Compound & Space group & System & Theory & Remark & Result & experimental value \\
\hline
Ho$_4$InS$_2$ & Cmcm & - & r²SCAN+rVV10 & - & density 8.23 g/cm³; energy above competing phases 0 meV/atom; states at Fermi level 0.57 per eV per atom & - \\
Li$_2$Pd & P6/mmm & - & derived from VASP (r²SCAN) and from the RPA on formation and cohesion (on r²SCAN's orbitals) & - & disagreement between the RPA's formation energy and the functional's 0.005 eV per atom & - \\
Bi$_2$Sn$_2$Te$_2$S$_3$ & P$\bar{3}$m1 & - & r²SCAN+rVV10 & - & shear modulus 22 GPa; Young's modulus 55 GPa & - \\
BeZnSi2P4 & I-4 & - & HSE06 & - & computed band gap 1.9 eV & - \\
vanadium(III) fluoride & R$\bar{3}$c & transition: either & HSE06 fit to orders, Monte Carlo & - & ordering temperature by the fit to orders in HSE06 18 K & - \\
rock salt yttrium nitride & Fm$\bar{3}$m & - & AFQMC on cohesion (against r²SCAN) & - & correction by AFQMC to the cohesive energy 0.09 eV per atom & - \\
Ni$_5$Ir$_3$ & Cmmm & - & GGA-PBEsol & - & density 15.27 g/cm³; energy above competing phases 60 meV/atom; states at Fermi level 1.29 per eV per atom & - \\
BaSrSiO4 & P-3m1 & - & r²SCAN & - & net moment 0.0 μB/atom & - \\
Li$_2$Cr$_4$Si$_4$O$_{13}$ & P$\bar{1}$ & - & r²SCAN+U & - & density 3.44 g/cm³; energy above competing phases 81 meV/atom & - \\
Cs$_2$HfS$_3$ & Cmcm & - & HSE06 & - & computed band gap 3.0 eV & - \\
Mg$_3$SbN & Pm$\bar{3}$m & - & r²SCAN & - & density 4.23 g/cm³; energy above competing phases -37 meV/atom; cohesive energy 3.25 eV/atom & - \\
Cu$_2$MgSiTeSe$_3$ & Cm & - & r²SCAN & - & net moment 0.0 μB/atom & - \\
RuOs & P$\bar{6}$m2 & (0001) surface & r²SCAN & - & surface energy 3.0 J/m2 & - \\
BGGS & P1 & - & G0W0@r²SCAN & - & computed excess of the least direct gap over the band gap by G0W0, before the exciton 0.00 eV & - \\
Mn$_5$ZnGa$_4$ & P4/mmm & - & r²SCAN & the magnetic order is undecided & net moment 0.3 μB/atom & - \\
SrCaMgP$_2$ & Cmc2$_1$ & - & diffusion Monte Carlo on cohesion (with LDA's fixed nodes) & - & cohesive energy by diffusion Monte Carlo 3.567 eV per atom & - \\
Ni$_2$PdP & Cmcm & (112) surface, spin-unpolarized & r²SCAN & - & work function 4.9 eV & - \\
ZrNb7 & R-3m & (10-11) surface & r²SCAN & - & work function 3.4 eV & - \\
SrV$_3$O$_7$ & Pmmn & - & the RPA on the spins' coupling (on r²SCAN+U's orbitals) & - & lead of parallel spins by the RPA -9 meV per magnetic atom & - \\
Au$_7$ZnAl$_2$ & I4/mmm & (110) surface & r²SCAN & perhaps lowered by a distortion & surface energy 0.8 J/m2 & - \\
LiBC & P63/mmc & - & G0W0@r²SCAN & - & computed excess of the least direct gap over the band gap by G0W0, before the exciton 0.34 eV & - \\
Fe8Co2Cu & C2/m & double counting: fixed, bands: pbesol, kelvin: 600 & PBEsol+DMFT at 600 K with a fixed double counting & - & magnetic ions' share of the states at the poorer edge of the gap by DMFT, taken as 0 if there is no gap or a wide band sets it 0.00 %; mean lasting moment of the Fe atoms by DMFT 2.03 μB & - \\
MnIrO$_4$ & I4$_1$md & double counting: following, kelvin: 600 & r²SCAN+DMFT at 600 K & - & magnetic ions' share of the states at the poorer edge of the gap by DMFT, taken as 0 if there is no gap or a wide band sets it 0.00 % & - \\
Cu$_3$Mo$_2$O$_9$ & Pnma & (103) surface & r²SCAN & - & surface energy 0.4 J/m2 & - \\
tetragonal double perovskite barium yttrium tantalate & - & - & HSE06 & - & computed least direct gap 5.08 eV & Ba2YTaO6 (Fm-3m): band gap 4.6 eV (powder, diffuse reflectance) \\
cesium zirconate & Cmcm & - & HSE06 & - & energy of formation -2.5 eV/atom & - \\
Hf6InN & R-3 & - & r²SCAN & - & shear modulus 61 GPa; Young's modulus 158 GPa & - \\
TiPt$_6$Al & Fm$\bar{3}$m & - & r²SCAN & - & net moment 0.0 μB/atom & - \\
AlCrF$_5$ & Immm & - & r²SCAN+U & - & density 3.45 g/cm³; energy above competing phases 29 meV/atom & - \\
Ba$_2$Nb$_2$TeO$_{10}$ & Pbca & - & r²SCAN & - & volume 15 Å³/atom & volume 14.90 Å³/atom (diffraction) \\
Fe$_3$CoGa & Cm & - & the RPA on formation and cohesion (on r²SCAN's orbitals) & from ferromagnetic hcp Co & formation energy by the RPA -0.105 eV per atom & - \\
YAlSi & Cmcm & - & revTPSS & - & volume 19 Å³/atom & volume 19.57 Å³/atom (diffraction) \\